First-principles data

| formula | symmetry | case | experiment | theory | result |
|---|---|---|---|---|---|
| hexagonal perovskite Nb4Ba5O15 | - | - | volume = 14.28 Å³/atom (298 K, diffraction) | r2SCAN0 | average volume per atom 14.2 A^3/atom |
| BaSrTi2O6 | Fm-3m | on the r2SCAN structure | Ba0.5Sr0.5TiO3 (alloy, Pm-3m): optical gap = 3.2 eV (film, spin-coated at 8000 rpm on Si, annealed at 850 C, Tauc plot from reflectance) | r2SCANh | theoretical band-gap energy 3.03 eV |